Calculated properties

HfSSe in C2/m (strained +2.25% in shear between [010] and [001]) was studied in PBE+D3(BJ), where its minimum optical phonon frequency ω_min at the Γ point (imaginary modes negative) equals 54.84 cm⁻¹. GaInN2 in P4/mmm was studied in GGA-PBEsol, where its atomic volume equals 11 A^3/atom. In the lab, NaMnBi (P4/nmm) shows an ordered moment of 4.58 μB (PbFCl type, for Mn, extrapolated to 0 K). NaMnBi in P4/nmm was studied in HSE, where its calculated direct band gap equals 1.106 eV and its maximum local spin moment equals 4.340 μ_B. ZrTiSiGe in Pm (under biaxial strain of -1.5% in the (001) plane) was studied in GGA-PBEsol, where its maximum distance from Zr to its first-shell neighbors equals 2.910 Å and its relative change in the (001) interplanar spacing equals 1.420 %. Within GGA-PBEsol, OsTcO6 in P4/mmm ([001] axis strained by +1.5%, remaining dimensions unchanged) is found to have an average nearest-neighbor distance of 1.871 Å, a shortest Tc–neighbor distance in the first coordination shell of 1.867 Å and a maximum distance from Tc to its first-shell neighbors of 1.891 Å. Within GGA-PBEsol, Pt5NiGe2Si2 in Cm (under biaxial strain of -2% in the (001) plane) is found to have a Fermi-level density of states of 0.342 states/eV per atom. AuCu3Sn4 in C2/m was studied in r²SCAN, where its DOS within ~0.2 eV of E_F equals 0.317 states/eV per atom. Within HSE03, MgGeV2O8 in Amm2 is found to have a calculated E_g of 1.9 eV. In the lab, unstrained Ta2O5 (Pmmm) shows a volume of 12.73 Å³/atom (diffraction). Within LDA, Ta2O5 in Cmmm (uniaxial strain ε = +1.5% along [001]) is found to have an atomic volume of 14 A^3/atom. Sn2PbSi in Pmm2 (+2.25% uniaxial strain along [010]) was studied in PBE+D3, where its DOS within ~0.2 eV of E_F equals 0.098 states/eV per atom. Experiment gives LiAlO2 (P41212) a volume of 10.43 Å³/atom (345 K, diffraction). Within PET-MAD-S 1.6+D3(BJ) (machine-learned potential), LiAlO2 in P41212 is found to have an atomic volume of 10 A^3/atom. Within GGA-PBE, Ni3Cu3Sn2 in Pmm2 (+1.2% uniaxial strain along [001]) is found to have a unit-cell parameter a of 4.336 Å, a b-axis length of 5.397 Å, a lattice parameter c of 4.698 Å, a crystallographic density D_x of 9.126 g/cc, an average nearest-neighbor distance of 2.616 Å and a shortest Ni–neighbor distance in the first coordination shell of 2.577 Å.